Simulation summary

When alpha-tantalum hemicarbide [P$\bar{3}$m1, no. 164] ((0001) in-plane biaxial strain of -3.6%, no out-of-plane cell relaxation) is calculated with PET-MAD-S 1.6 (machine-learned potential), the energy relative to the unstrained cell is 64.61 meV/atom and the mean in-plane stress, positive in tension is -22.31 GPa.
When LuTi$_{3}$N$_{4}$ [Pm$\bar{3}$m, no. 221] is calculated with DFT-PBEsol, the energy of formation is -1.82 eV/atom.
When beta-zirconium nitride chloride (at 3 gigapascals) is calculated with PBE+D3(BJ), the lattice constant a is 3.576 Å, the lattice constant c is 26.49 Å, the density is 4.776 g/cm³, the mean distance to the nearest neighbour is 2.319 Å, the shortest distance from Cl to its first shell of neighbours is 2.727 Å and the longest distance from Cl to its first shell of neighbours is 3.043 Å. Experimentally, ZrNCl (R-3m) at ambient pressure has a = 3.604, c = 27.672 Å (diffraction).
When zinc-blende CdS [F-43m] (at 4 GPa) is calculated with SCAN, the volume is 23.7 Å³/atom. In the lab, CdS (F-43m) at ambient pressure shows a volume of 24.81 Å³/atom (diffraction).
We ran DFT-PBEsol on AuGaPAs [P3m1, no. 156] and found that its density of states within about 0.2 eV of the Fermi level is 0.497 states/eV per atom and its mean Fermi velocity is 5.905 10⁵ m/s.
When Ti$_{2}$CS MAX phase is calculated with DFT-PBEsol, the lattice constant a is 3.165 Å, the lattice constant c is 11.15 Å, the density is 4.802 g/cm³, the mean distance to the nearest neighbour is 2.224 Å, the shortest distance from S to its first shell of neighbours is 2.479 Å and the longest distance from S to its first shell of neighbours is 2.479 Å. Experimentally, it has a = 3.205, c = 11.19 Å (300 K, powder XRD) and a density of 4.6 g/cm³ (211 MAX phase).
When Ta$_{2}$RuN$_{3}$ [P$\bar{6}$2m, no. 189] is calculated with DFT-PBEsol, the volume is 10.9 Å³/atom.
We ran DFT-PBEsol on Li8PbO6 [R-3] and found that its mean electron mass is 0.66 m_e.
We ran vdW-DF-cx on HfPtSi [F$\bar{4}$3m, no. 216] and found that its hole mass (harmonic mean over directions) is 0.455 m_e.
When Ruddlesden-Popper barium orthostannate [I4/mmm, no. 139] (uniaxial strain ε = +1.6% along [001]) is calculated with DFT-PBEsol, the lowest optical phonon at the zone centre (negative if imaginary) is 84.32 cm⁻¹, the mean lattice thermal conductivity at 300 K is 3.974 W/(m K), the lattice thermal conductivity across the c axis at 300 K is 4.456 W/(m K), the lattice thermal conductivity along the c axis at 300 K is 3.012 W/(m K) and the mean lattice thermal conductivity at 300 K with a single isotope of each element is 3.990 W/(m K).
We ran WC on HfZrC$_{2}$ [I4$_{1}$/amd, no. 141] and found that its density of states within about 0.2 eV of the Fermi level is 0.143 states/eV per atom.
We ran DFT-PBE on D022 TiAl3 [I4/mmm] (-2% uniaxial strain along [110]) and found that its density of states within about 0.2 eV of the Fermi level is 0.419 states/eV per atom, its mean Fermi velocity is 4.765 10⁵ m/s, its energy relative to the unstrained cell is 5.756 meV/atom and its uniaxial stress, positive in tension is -5.597 GPa.
When LiNiH$_{2}$ [P4/mmm, no. 123] is calculated with PET-OMAD-S (machine-learned potential), the transverse speed of sound in a polycrystal is 4.484 km/s and the elastic Debye temperature is 806.0 K.
When Cu$_{3}$AlIn$_{2}$O$_{6}$ [C2/m, no. 12] is calculated with DFT-PBEsol, the transverse speed of sound in a polycrystal is 2.852 km/s and the elastic Debye temperature is 413.1 K.
When NaTlO$_{2}$ [R$\bar{3}$m, no. 166] is calculated with MS2, the mean electron mass is 0.23 m_e.
When cubic BAs [F-43m] is calculated with DFT (LDA), the shear modulus (Hill average) is 132.1 GPa, the Young's modulus (Hill average) is 305.0 GPa, the elastic constant C11 is 287.2 GPa, the elastic constant C12 is 76.94 GPa, the elastic constant C44 is 153.9 GPa and the highest zone-centre vibration of the computed cell is 739.3 cm⁻¹. When BAs (F-43m) is measured, the shear modulus is 128 GPa (zinc blende, single crystal, from measured elastic constants), the Young's modulus is 388 GPa (cubic, single crystal), the C11 is 285 GPa (zinc blende, single crystal, surface acoustic waves and picosecond ultrasonics), the C12 is 79.5 GPa (zinc blende, single crystal, from C11 and literature bulk modulus) and the C44 is 149 GPa (zinc blende, single crystal, 300 K, picosecond ultrasonics with literature bulk modulus).
When ScPd [Pm-3m] is calculated with DFT-PBEsol, the theoretical band gap is 0.00 eV. Measurements on it find a band gap of 0 eV (CsCl type, a metal, no gap).
When Pd$_{2}$GeSi [P4/mmm, no. 123] is calculated with DFT-PBEsol (remark: doubtful), the lattice constant c is 6.677 Å.
When Heusler LiPd$_{2}$Ge (uniaxial strain ε = -1% along [001]) is calculated with DFT-PBEsol, the volume is 13.4 Å³/atom.
When wurtzite zinc telluride (uniaxial strain ε = +2.4% along [0001]) is calculated with DFT (LDA), the volume is 27.7 Å³/atom. Measurements on unstrained ZnTe (P63mc) find a volume of 27.59 Å³/atom (diffraction).
When cubic calcium fluoride (at 4 gigapascals) is calculated with PBE+D3(BJ), the mean electron mass is 0.56 m_e.
We ran DFT-PBEsol on InBPSb [R3m, no. 160] and found that its bulk modulus is 77 GPa.
When delafossite CuAlO2 [R-3m] is calculated with DFT-PBEsol, the shear modulus (Hill average) is 82.27 GPa, the Young's modulus (Hill average) is 214.5 GPa, the elastic constant C11 is 301.8 GPa, the elastic constant C12 is 76.92 GPa and the elastic constant C13 is 94.38 GPa.
We ran PET-MAD-S 1.6 (machine-learned potential) on CdSnSe$_{2}$ [P$\bar{4}$m2, no. 115] and found that its volume is 33.4 Å³/atom.